Simulation summary

Ba7CaZr8O24 (Pm-3m) was studied in SevenNet-l3i5+D3(BJ) (machine-learned potential), where its E_form equals -3.30 eV/atom.

SiC (P63/mmc) was studied in PBE, where its cell volume per atom equals 8.5 Å3/atom. Experimentally, SiC (R3m) has a volume of 10.33 Å³/atom (diffraction).

Within rev-vdW-DF2, Pd2GeSi (Pmc21) (+3% biaxial strain in the (001) plane, other dimensions held) is found to have an electronic DOS in a window of about ±0.2 eV centered on the Fermi energy of 0.279 states/eV per atom.

TiNbO4 (Cmmm) (-1.5% uniaxial strain along [100]) was studied in PBEsol, where its maximum first-shell Nb–neighbour separation r_max equals 2.033 Å and its average transverse strain equals 0.264 %.

Within r2SCAN+rVV10, WMoRuO9 (P4mm) is found to have an electronic DOS in a window of about ±0.4 eV centered on the Fermi energy of 0.286 states/eV per atom.

Within PBE, Si2CGe (Pmn2_1) (ε_biax = -1.5% in the (001) plane) (remark: doubtful) is found to have an energy difference ΔE with respect to the unstrained lattice of 4.721 meV/atom.

Within PBE+D3(BJ), Nb2SSe3 (P-6m2) (+1% biaxial strain in the (0001) plane) (remark: doubtful) is found to have an electronic DOS in a window of about ±0.4 eV centered on the Fermi energy of 0.715 states/eV per atom.

Within PBEsol, Ba2ZrRuO6 (P4/mmm) (on the lattice of Sr2ZrRuO6) (remark: doubtful: a missing or small moment may come from starting with too little spin, or none) is found to have a net magnetization of 0.03 Bohr magnetons per atom.

Ni3Ag2Cu3Al4 (P3m1) was studied in MACE-MPA-0 (machine-learned potential), where its Voigt–Reuss–Hill shear modulus equals 28.09 GPa, its Hill-averaged Young's modulus equals 78.11 GPa, its elastic constant C11 equals 221.4 GPa, its elastic constant C12 equals 102.8 GPa, its elastic constant C13 equals 80.77 GPa and its elastic constant C33 equals 136.2 GPa.

Within r2SCAN, ordered Al0.25In0.75N (Cm) (ε_biax = -2.25% in the (010) plane) is found to have a cell parameter a of 12.32 Å, a unit cell dimension b of 3.495 Å, a c-axis lattice parameter of 5.821 Å, a ρ_calc of 6.404 g cm⁻³, a mean distance to the closest neighbouring atom of 2.006 Å and a d_min(N–first shell) of 1.885 Å.

Within PBEsol, PbSe (Fm-3m) (in the PbS lattice) is found to have an aggregate compressional wave velocity V_P of 3.749 km s⁻¹, a speed of sound (shear waves, polycrystal) of 1.978 km s⁻¹ and an elastic-constant Debye temperature T_D of 223.3 K. In experiments on unstrained PbSe (Fm-3m), the transverse speed of sound is 1750 m/s (300 K, ultrasonic pulse-echo). In experiments on unstrained PbSe (NaCl type, Fm-3m), the longitudinal speed of sound is 3220 m/s. In experiments on unstrained PbSe (cubic, Fm-3m), the Debye temperature is 138 K (single crystal).

ordered Ga0.2Al0.8Sb (Cm) (+2.4% (100) biaxial strain, out-of-plane dimension fixed) was studied in PBE, where its directionally averaged hole effective mass (harmonic mean) equals 0.096 m₀, its energy difference ΔE with respect to the unstrained lattice equals 12.10 meV/atom and its half-trace of the in-plane stress tensor (compression negative) equals 2.550 GPa.

Within PBE+D3(BJ), 2H-CuGaO2 (P6_3/mmc) is found to have an energy relative to the Cmmm phase (form 1) of -241.2 meV/atom.

Cd2SeSO8 (Amm2) (-1.6% biaxial strain in the (001) plane) was studied in GLLB-SC, where its directionally averaged hole effective mass (harmonic mean) equals 1.763 m₀.

Within PBEsol, TaWMo2P4 (Amm2) is found to have an electronic DOS in a window of about ±0.2 eV centered on the Fermi energy of 0.388 states/eV per atom.

CdHgS2 (P3m1) was studied in PET-OMAD-S (machine-learned potential) (remark: without LO-TO splitting), where its top zone-centre optical mode equals 290 cm-1.

Within rSCAN, ordered Sn0.25Ge0.25Si0.5O2 (Pmmm) (+1.6% uniaxial deformation along [010]) is found to have a computed energy gap of 3.11 eV.

rock-salt PbTe (Fm-3m) (+1.5% uniaxial strain along [001]) was studied in PW91, where its energy difference ΔE with respect to the unstrained lattice equals 2.345 meV/atom and its uniaxial stress (tension positive) equals 1.449 GPa.

Within Tersoff (force field), Si5Ge7 (Cm) is found to have a cell volume per atom of 21.5 Å3/atom.

Within Stillinger-Weber (force field), ordered Cd0.75Zn0.25S0.75Se0.25 (R3m) (ε_biax = +0.8% in the (10-10) plane) is found to have a cell volume per atom of 24.5 Å3/atom.

Within HSE06@PBE, GaAl2B3N6 (Amm2) (external pressure of 1 GPa) is found to have a computed energy gap of 3.46 eV.

Ba2ScTaO6 (P4/mmm) was studied in LDA (remark: without LO-TO splitting), where its top zone-centre optical mode equals 776 cm-1.

ilmenite-type MgTiO3 was studied in PBE0, where its computed direct band gap equals 6.039 eV. Experimentally, it has a band gap of 3.7 eV (298 K).

Within SevenNet-0 (machine-learned potential), MoSi2-type Au2Al (I4/mmm) (at 16 GPa) is found to have a cell volume per atom of 15.4 Å3/atom.